{"compound": "SbGa₃Al₂N₆", "space_group": "P3m1, no. 156", "method": "PET-OMAD-S (machine-learned potential)", "volume [Å3/atom]": 12.0}
{"compound": "trigonal Te", "space_group": "P3₁21, no. 152", "method": "rSCAN", "remark": "doubtful: it relaxed to a cell whose proportions differ from the given one's by over 8%", "volume [Å3/atom]": 36.0, "experimental value": "volume 33.77 Å³/atom (diffraction)"}
{"compound": "ordered Sn₀.₅Si₀.₅O₂", "space_group": "Cmmm, no. 65", "system": "under biaxial strain of +0.8% in the (100) plane", "method": "rigid-ion Morse (force field)", "volume [Å3/atom]": 10.2}
{"compound": "Hf₅CO₄", "space_group": "R-3m, no. 166", "method": "DFT (PBEsol)", "volume [Å3/atom]": 11.6}
{"compound": "Fe2Pt3Co3", "space_group": "P4mm", "method": "MACE-MPA-0 (machine-learned potential)", "volume [Å3/atom]": 13.3}
{"compound": "MgZn₅O₆", "space_group": "C222, no. 21", "system": "+3% [001] uniaxial strain", "method": "DFT (PBEsol)", "volume [Å3/atom]": 11.9}
{"compound": "B32 LiGa", "method": "r2SCAN meta-GGA", "volume [Å3/atom]": 14.7, "experimental value": "volume 14.54 Å³/atom (diffraction)"}
{"compound": "Mn₃CoNi₄", "space_group": "Cmmm, no. 65", "system": "under biaxial strain of +1.6% in the (001) plane", "method": "DFT (PBE)", "volume [Å3/atom]": 12.2}
{"compound": "AgCuAl₂", "space_group": "P2/m, no. 10", "method": "DFT (PBE)", "volume [Å3/atom]": 15.4}
{"compound": "Li2TeO3", "space_group": "C2/c", "system": "-2.4% biaxial strain in the (001) plane", "method": "PBE+D3(BJ)", "volume [Å3/atom]": 12.5, "experimental value": "unstrained Li2TeO3 (C2/m): volume 27.53 Å³/atom (diffraction)"}
{"compound": "NiPtAg₆Cu₈", "space_group": "Pm, no. 6", "method": "PET-OMAD-S (machine-learned potential)", "volume [Å3/atom]": 13.6}
{"compound": "cubic LaAlO3", "space_group": "Pm-3m", "system": "at 6 GPa", "method": "DFT-LDA", "volume [Å3/atom]": 10.2, "experimental value": "LaAlO3 (Pm-3m) at ambient pressure: volume 11.08 Å³/atom (diffraction)"}